Calculated properties

When KOs2O6 in I4122 is calculated with r2SCAN+rVV10, the maximum atomic magnetic moment μ_max is 0.65 Bohr magnetons, the saturation magnetic polarisation J_s is 0.00 T, the Fermi-level spin polarization magnitude is 0.0 % and the energy of the lowest non-ferromagnetic order relative to the ferromagnetic state is -55 meV per magnetic atom.
We ran r2SCAN+U on FeScO3 in R3m and found that its maximum atomic magnetic moment μ_max is 3.80 Bohr magnetons, its saturation magnetic polarisation J_s is 0.00 T and its energy of the lowest non-ferromagnetic order relative to the ferromagnetic state is -210 meV per magnetic atom. As measured, FeScO3 (R3c) has an ordered moment of 3.71 μB (for Fe, roughly, at 5 K).